Calculated properties

Calculations on Hg₃SSe₂ (Cmc2₁) with r2SCAN+rVV10 yield an enthalpy of formation of -0.23 eV/atom.
Calculations on In2Te3 (I41md) with B3PW91 yield a theoretical direct gap Eg,dir of 2.357 eV. In experiments on In2Te3 (F-43m), the smallest direct gap is 1.14 eV (298 K).
With DFT-PBEsol, we obtain for WMo₂ (Fmmm) a D(E) averaged from about 0.2 eV below to about 0.2 eV above EF of 0.590 states/eV per atom, a Fermi velocity averaged over the Fermi surface of 7.264 10⁵ m/s, a VRH shear modulus G of 137.7 GPa, an E_VRH of 357.3 GPa, a Poisson's ratio νH in the Hill approximation of 0.298 and a polycrystalline longitudinal sound velocity of 5.968 km s⁻¹.
With r2SCAN+D3(BJ), we obtain for rock-salt strontium selenide (Fm-3m) (-3.6% biaxial strain in the (001) plane) a theoretical bandgap energy of 2.46 eV. Measurements on unstrained SrSe (NaCl type, Fm-3m) find a band gap of 3.81 eV (single crystal, 2 K, indirect, X conduction band to Γ valence band).
Calculations on La₃CdAl₃Ge₂ (P-62m) with hybrid DFT (HSE06) yield a D(E) averaged from about 0.2 eV below to about 0.2 eV above EF of 0.276 states/eV per atom.
Calculations on ZrCoZnIn (F-43m) with DFT-PBEsol yield an average volume per atom of 15.8 A^3/atom.
With DFT (r2SCAN), we obtain for thallium bismuth sulfide (R-3m) an average volume per atom of 27.3 A^3/atom. As measured, it has a volume of 26.59 Å³/atom (295 K, diffraction).
Calculations on BaAgGa₃ (I4mm) with DFT (r2SCAN) (remark: without LO-TO splitting) yield a highest optical phonon frequency at Γ of 169 cm^-1.
With DD-RSH-CAM, we obtain for HfZr2C3 (P3m1) a theoretical bandgap energy of 0.84 eV.
With DFT (r2SCAN), we obtain for Mg₂NiPd (Fm-3m) (on the lattice of Mg2NiCu) (remark: doubtful: the cells may be in different spin or electronic states, so their differences needn't come from the stated change; without LO-TO splitting) a highest optical phonon frequency at Γ of 321 cm^-1.
Calculations on MgZnSi₂Sb₃P (P1) with PET-MAD-S 1.6+D3(BJ) (machine-learned potential) yield an average volume per atom of 25.9 A^3/atom.
Calculations on RbAgCaH₄ (I4mm) with GW (G0W0 from HSE06) yield a theoretical direct gap Eg,dir of 4.097 eV.